Calculations on cyclodecasulfur (S) (C2/c) with r²SCAN+rVV10 yield a volume of 25 Å³/atom. Experimentally, S (Fddd) has a volume of 25.32 Å³/atom (diffraction).

With HSE06, we obtain for monoclinic Li₄SeO₅ (C2/c, no. 15) a volume of 10 Å³/atom.

Calculations on orthorhombic UFeO₄ (Pca2₁, no. 29) with r²SCAN+U yield a volume of 13 Å³/atom. Experimentally, UFeO4 (Pbcn) has a volume of 12.42 Å³/atom (diffraction).

Calculations on Rh3Pb2Se2 (R-3m) with r2SCAN yield a volume of 20 Å³/atom.

With r2SCAN, we obtain for triclinic ordered In₀.₂₅Ga₁.₇₅O₃ (P-1, no. 2) a volume of 11 Å³/atom.

With r2SCAN, we obtain for monoclinic NiMg₃La (P2₁/m, no. 11) a volume of 23 Å³/atom.

Calculations on tetragonal Pd₄Nb₅P₄ (I4/m, no. 87) with PBEsol yield a volume of 15 Å³/atom. As measured, it has a volume of 14.86 Å³/atom (295 K, diffraction).

Calculations on NdNb2O6F (Imma) with r2SCAN yield a volume of 14 Å³/atom.

Calculations on orthorhombic NiBaH₄ (Cmcm, no. 63) with r2SCAN yield a volume of 11 Å³/atom.

Calculations on orthorhombic Sc₂TeSe₂ (Fddd, no. 70) with r2SCAN yield a volume of 26 Å³/atom.

With r2SCAN, we obtain for rhombohedral Mg₃TeO₆ (R-3, no. 148) a volume of 11 Å³/atom.

Calculations on tetragonal TaSiAs (P4/nmm, no. 129) with r2SCAN yield a volume of 16 Å³/atom. Experiment gives it a volume of 16.03 Å³/atom (diffraction).

Calculations on monoclinic CeNa₂O₃ (C2/c, no. 15) with r2SCAN yield a volume of 14 Å³/atom.

With HSE06, we obtain for rhombohedral ZrLi₂TeO₆ (R3, no. 146) a volume of 11 Å³/atom. In the lab, it shows a volume of 10.70 Å³/atom (diffraction).

With r2SCAN, we obtain for monoclinic Sr₂CN₂Br₂ (C2/m, no. 12) a volume of 23 Å³/atom.

With r²SCAN+U, we obtain for orthorhombic NiGd₂BaO₅ (Immm, no. 71) a volume of 14 Å³/atom. In experiments on it, the volume is 14.07 Å³/atom (diffraction).

With r2SCAN, we obtain for CdSnSb2 (I-42d) a volume of 35 Å³/atom.

With r2SCAN, we obtain for monoclinic GePN₃ (Cc, no. 9) a volume of 12 Å³/atom.

Calculations on orthorhombic Ga₅Ni₃Sc₂ (Cmc2₁, no. 36) with r2SCAN yield a volume of 15 Å³/atom.

With r²SCAN+rVV10, we obtain for orthorhombic NbAsTe (Immm, no. 71) a volume of 21 Å³/atom.

Calculations on rhombohedral Pd₃Se₂ (R32, no. 155) with r2SCAN yield a volume of 19 Å³/atom.

Calculations on half-Heusler BiPdSc (F-43m, no. 216) with r2SCAN yield a volume of 23 Å³/atom.

With r2SCAN, we obtain for monoclinic Fe₃VSi₂ (C2/m, no. 12) a volume of 11 Å³/atom.

Calculations on HfMoN (P4/nmm) with r2SCAN yield a volume of 13 Å³/atom.